Computed values

Ba₃CaTe₄ (Cmmm, #65) (+1% (001) biaxial strain) was studied in GGA-PBEsol, where its static relative permittivity equals 14.2.
Zn₃PI₃ (Pm, #6) (uniaxial strain ε = -3.6% along [100]) was studied in r2SCAN+D4, where its static relative permittivity equals 8.8.
Within r²SCAN, BaAs₂B₂O₇ (R32, #155) is found to have a static relative permittivity of 10.5.
Within GGA-PBEsol, Cs₂TeO₄ (I4̄2m, #121) is found to have a static relative permittivity of 4.5.
Within GGA-PBEsol, SrIn₂Se₄ (I422, #97) (at the lattice parameters of CaIn₂Se₄) is found to have a static relative permittivity of 13.4.
In₇P₅As₂ (R3m, #160) was studied in r²SCAN (remark: doubtful), where its static relative permittivity equals 13.6.
Ba₂ZnO₂Cl₂ (C2/m, #12) was studied in r2SCAN+D3(BJ)-ATM, where its static relative permittivity equals 10.5.
Within GGA-PBEsol, TlPbTeCl (R3m, #160) (remark: doubtful) is found to have a static relative permittivity of 34.1.
Within GGA-PBEsol, rhombohedral BaTiO₃ (uniaxial strain ∥ [112̄0]: +2.25%, transverse dimensions constant) is found to have a static relative permittivity of 48.3. When unstrained BaTiO3 (trigonal perovskite, R3m) is measured, the static permittivity is 500 (173 to 203 K, approximate, below 100 MHz).
Ir₄P₄Te₃S (R3, #146) was studied in r2SCAN+D3(BJ)-ATM, where its static relative permittivity equals 19.6.
Within r²SCAN, Mg₃ZnS₂SeTe (Pm, #6) is found to have a static relative permittivity of 7.6.
Within r²SCAN, KGaSnS4 (I-4) is found to have a static relative permittivity of 7.4.
Within GGA-PBEsol, KSrIrH₆ (F4̄3m, #216) is found to have a static relative permittivity of 8.1.
RbMgAgTe2 (I-4m2) (+0.5% uniaxial strain along [001]) was studied in r²SCAN, where its static relative permittivity equals 10.4.
Within GGA-PBEsol, ZnBi₂SnO₆ (R3, #146) is found to have a static relative permittivity of 34.4.
Within GGA-PBEsol, Rb₃TaTe₂Po₂ (Fmm2, #42) (remark: doubtful) is found to have a static relative permittivity of 8.7.
Within GGA-PBEsol, YSc5WO12 (P1) (-1% biaxial strain in the (001) plane) is found to have a static relative permittivity of 27.3.
MgAl₂Se₄ (P4̄2m, #111) was studied in LDA, where its static relative permittivity equals 8.4.
Within GGA-PBEsol, InGa₂AlP₄ (R3m, #160) (remark: doubtful) is found to have a static relative permittivity of 12.5.
Within GGA-PBEsol, Ga₄AlP₄As (Imm2, #44) (-1.6% (010) biaxial strain) (remark: doubtful) is found to have a static relative permittivity of 12.4.
CdAs₂ (P4₃2₁2, #96) was studied in GGA-PBEsol (remark: doubtful: the k-mesh, or the interpolation on it, may be too coarse), where its static relative permittivity equals 14.7. In experiments on CdAs2 (I4122), the static permittivity is 17 (in the basal plane, 295 K, far-infrared reflectivity).
PbTi₂O₅ (Pmmn, #59) (at 3 GPa) was studied in r²SCAN, where its static relative permittivity equals 42.7.
CsMg₂GaSe₄ (I4̄2m, #121) was studied in r²SCAN, where its static relative permittivity equals 8.5.
Within r²SCAN, In₂CS (I4̄2d, #122) (remark: doubtful) is found to have a static relative permittivity of 13.8.
Be₃Zn₂S₃Se₂ (R3m, #160) was studied in r²SCAN, where its static relative permittivity equals 8.4.
InVO₄ (Cmcm, #63) (-1.5% (100) biaxial strain) was studied in r²SCAN, where its static relative permittivity equals 8.8.
SrCaMgAsSb (Cmc21) was studied in GGA-PBEsol (remark: doubtful), where its static relative permittivity equals 16.4.
Within r²SCAN, Sc₂CaSnO₆ (R3, #146) is found to have a static relative permittivity of 14.6.
LiCaBr₃ (R3c, #161) was studied in r²SCAN, where its static relative permittivity equals 9.1.
Cs₂CaH₂F₂ (I4/mmm, #139) (at 4 GPa) was studied in GGA-PBEsol, where its static relative permittivity equals 7.7.
YHfSbO₆ (P312, #149) was studied in r²SCAN, where its static relative permittivity equals 15.1.
zinc blende AlP (F4̄3m, #216) was studied in r²SCAN, where its static relative permittivity equals 9.5. Experiment gives it a static permittivity of 9.8 (zincblende).